Calculated properties

compound, symmetry, system, lab value, theory, remark, formation energy [eV/atom]
HfCoSi2 (hafnium cobalt silicide), "Pmmm, orthorhombic", -, -, r2SCAN meta-GGA, -, -0.3
RbCa2Nb3O10 (rubidium calcium niobium oxide), "P4/mmm, tetragonal", -, -, DFT (PBE), -, -2.8
KMnSe2 (potassium manganese selenide), "C2/c, monoclinic", -, -, DFT (PBE), doubtful: it includes the strain energy of another functional's geometry, -0.8
NaGaO2, P4/mmm, -, -, MACE-MPA-0 (machine-learned potential), -, -1.5
CuAu-ordered InGaP2, P-4m2, -, -, PET-OMAD-S (machine-learned potential), -, -0.3
Re3B, Cmcm, -, -, r2SCAN meta-GGA, doubtful: it includes the strain energy of another functional's geometry, -0.2
layered hexagonal AlN, "P63/mmc, hexagonal", -, "AlN (hexagonal, P63mc): formation enthalpy = -1.648 eV/atom (298 K)", DFT-LDA, -, -1.7
GeTiO2Te, I4mm, -, -, MACE-MPA-0 (machine-learned potential), doubtful: it relaxed to a cell whose proportions differ from the given one's by over 8%, -1.6
Y6ScGaN8, C2/m, -, -, DFT-LDA, -, -1.9
rutile WO2, P42/mnm, -, "WO2 (P21/c): formation enthalpy = -2.037 eV/atom (298 K, Kubaschewski thermochemical tables)", r2SCAN meta-GGA, -, -2.0
Hf3CN2, "C2/m, monoclinic", -, -, r2SCAN meta-GGA, -, -1.8
Zr3WMo2N6, P3m1, -, -, LAK, doubtful: it includes the strain energy of another functional's geometry, -0.8
Ti-Fe-Ir-Cu compound Ti4FeIr2Cu, "R-3m, rhombohedral", -, -, DFT (PBE), doubtful: it includes the strain energy of another functional's geometry, -0.6
AuIn, Pm-3m, -, AuIn (phase not stated): formation enthalpy = -10.8 kcal/mol (298.15 K), PBE+D3, -, -0.1
TiMoCoAl, F-43m, -, -, PET-OMat-S (machine-learned potential), -, 0.0
Ti-Cu-Ni-Al compound Ti2CuNiAl8, "P4/mmm, tetragonal", -, -, SevenNet-l3i5 (machine-learned potential), -, -0.2
GdGa2AlO6 (gadolinium gallium aluminum oxide), "R3, rhombohedral", -, -, MACE-MPA-0 (machine-learned potential), -, -2.6
Sr4ICl7, Pm, -, -, vdW-DF-cx, -, -2.8
ReWS4, P-6m2, -, -, DFT-LDA, doubtful: it includes the strain energy of another functional's geometry, -0.7
GaAlN2 (gallium aluminum nitride), "Cm, monoclinic", "44% unlike-species pairs, Cm ordering", -, PBEsol+D3(BJ), doubtful: it includes the strain energy of another functional's geometry, -1.0
PdS2 (palladium sulfide), "P63/mmc, hexagonal", -, PdS2 (Pbca): formation enthalpy = -0.281 eV/atom (298 K), DFT (PBEsol), doubtful: it includes the strain energy of another functional's geometry, 0.0
HgBa2CoO4 (mercury barium cobalt oxide), "P4/mmm, tetragonal", -, -, DFT (PBEsol), -, -1.7
Sr2ZrSnO6 (strontium zirconium tin oxide), "P4/mbm, tetragonal", -, -, DFT (PBE), -, -2.8
Al2CH2, "I-4m2, tetragonal", -, -, DFT (PBEsol), -, 0.2
NbSiC2, "P63mc, hexagonal", -, -, DFT (PBEsol), -, 0.1
Sn4GeSiO8, P3m1, -, -, DFT-LDA, doubtful: it includes the strain energy of another functional's geometry, -1.7
Ni-Cd-Al compound Ni12CdAl3, "P4/mmm, tetragonal", -, -, DFT (PBEsol), doubtful: it includes the strain energy of another functional's geometry, -0.3
Nb2Zr2TiN5, R-3m, -, -, rev-vdW-DF2, doubtful: it includes the strain energy of another functional's geometry, -1.6
NaCl-type InSe, -, -, "InSe (phase not stated): formation enthalpy = -28.2 kcal/mol (298 K, combustion calorimetry)", DFT-LDA, -, -0.5
CoCu, P4/nmm, -, -, DFT (PBEsol), doubtful: it includes the strain energy of another functional's geometry, 0.1
B2 RuAl, Pm-3m, -, "formation enthalpy = -120 kJ/mol, or -0.64 eV/atom", DFT (PBE), -, -0.6
Mn2Ni2N (manganese nickel nitride), "Cmmm, orthorhombic", -, -, PET-OMat-S (machine-learned potential), -, -0.2